Simulation summary

MoS₂Se₂W [P-6m2, No. 187] by PET-OMAD-S+D3(BJ) (machine-learned potential) -> Hill-averaged shear modulus G_H 50.55 GPa, polycrystalline Young's modulus (Hill) 124.8 GPa, single-crystal elastic constant C11 225.9 GPa, single-crystal elastic constant C12 62.69 GPa, single-crystal elastic constant C13 23.37 GPa, single-crystal elastic constant C33 102.2 GPa
Ge₂IrNiPd₂ [P-4m2, No. 115] by MACE-MPA-0 (machine-learned potential) -> volume 15.0 Å^3/atom
pyrite-type MgTe2 [Pa-3] by PBEsol (remark: doubtful) -> static relative permittivity 14.7
GeRh [P6₃mc, No. 186] by PBE -> ΔH_f 0.02 eV per atom; vs measured: GeRh (Pnma): formation enthalpy -110 kJ/mol (by direct synthesis calorimetry)
Ga₂LaRh₃ [P6/mmm, No. 191], (0001) plane strained biaxially by +1% by MACE-MPA-0 (machine-learned potential) -> volume 18.1 Å^3/atom
O₆SiSnZn₂ [R3, No. 146] by rigid-ion Morse (force field) -> Hill-averaged shear modulus G_H 67.83 GPa, polycrystalline Young's modulus (Hill) 178.2 GPa, single-crystal elastic constant C11 325.8 GPa, single-crystal elastic constant C12 140.7 GPa, single-crystal elastic constant C13 67.97 GPa, single-crystal elastic constant C33 256.1 GPa
fcc Cu by revPBE -> average DOS within approximately ±0.2 eV of the Fermi level 0.298 states/eV per atom, mean carrier speed at the Fermi energy 11.19 10⁵ m/s, Hill-averaged shear modulus G_H 45.44 GPa, polycrystalline Young's modulus (Hill) 122.1 GPa, single-crystal elastic constant C11 155.2 GPa, single-crystal elastic constant C12 117.5 GPa; vs measured: shear modulus 45 GPa (291 K), Young's modulus 117 GPa (bulk material), C11 170 GPa (fcc, single crystal, listed beside 0 K calculations), C12 123 GPa (fcc, single crystal, 298 K)
cubic OV, (110) plane strained biaxially by -3% by PBEsol (remark: doubtful) -> elastic strain energy 9.733 meV atom⁻¹
IrPt₇Si₈ [Pm, No. 6], (100) plane strained biaxially by +3% by r²SCAN -> average DOS within approximately ±0.4 eV of the Fermi level 0.255 states/eV per atom, half-trace of the in-plane stress tensor (compression negative) 9.111 GPa
γ''-FeN, (001) plane strained biaxially by +1.5% by PBE (remark: without LO-TO splitting) -> highest-frequency Γ mode without LO–TO splitting 625 1/cm
Bi₃SeTe₂ [P3m1, No. 156], (0001) plane strained biaxially by -1% by PBE+D3(BJ) -> lattice constant a 4.318 Å, c-axis length 23.60 Å, density 8.378 g/cm3, average nearest-neighbor distance ⟨d_NN⟩ 3.028 Å, shortest Se nearest-neighbour distance 2.902 Å, largest Se–ligand distance in the first coordination shell 2.919 Å
B₅GaN₃P₃ [Amm2, No. 38] by LDA -> volume 12.6 Å^3/atom